We ran r2SCAN on Ca2MgHg3O6 in #193 and found that its cell volume per atom is 15.9 A^3/atom.
We ran r2SCAN+rVV10 on BaPtIn in #62 and found that its cell volume per atom is 26.1 A^3/atom.
When defect chalcopyrite CdIn2Te4 in I-4 is calculated with r2SCAN+rVV10, the cell volume per atom is 35.3 A^3/atom. In experiments on it, the volume is 34.10 Å³/atom (diffraction).
When SrCaBN2F in #62 is calculated with r2SCAN, the cell volume per atom is 14.8 A^3/atom.
We ran r2SCAN on W2SiSe6 in #39 and found that its cell volume per atom is 27.7 A^3/atom.
We ran HSE06 on Lu3TaV7SiO24 in #1 and found that its cell volume per atom is 11.6 A^3/atom.
We ran r2SCAN on NaCaLaWO6 in #4 and found that its cell volume per atom is 13.4 A^3/atom.
When SrLaSiO3N in #62 is calculated with r2SCAN, the cell volume per atom is 13.6 A^3/atom.
When Cu11Hg6CdSn5BTe24 in #1 is calculated with HSEsol, the cell volume per atom is 28.9 A^3/atom.
When CrPt2 in #139 is calculated with r2SCAN, the cell volume per atom is 14.5 A^3/atom.
When Cs7Mo3O13 in #2 is calculated with r2SCAN+U, the cell volume per atom is 24.1 A^3/atom.
When BiAsO3 in #14 is calculated with optB86b-vdW, the cell volume per atom is 15.1 A^3/atom.